SrMg3SnN4 (space group Cm), +1.5% biaxial strain in the (001) plane | rMS-RPBEl | calculated direct band gap 1.044 eV
Ca₂SrCl₆ (space group P6̄2m) | DFT-HSE06 | calculated direct band gap 6.132 eV
MgHgSe₂ (space group I4̄2d), uniaxial [001] strain of +2% | DFT-HSE06 | calculated direct band gap 1.632 eV | strain energy 1.007 meV/atom | uniaxial tensile stress (negative in compression) 0.597 GPa
Bi₄O₇ (space group P1̄), +3% biaxial strain parallel to (100) | DFT-HSE06 | calculated direct band gap 2.492 eV; vs experiment: unstrained Bi4O7 (P-1): band gap 1.89 eV (optical gap quoted from earlier work)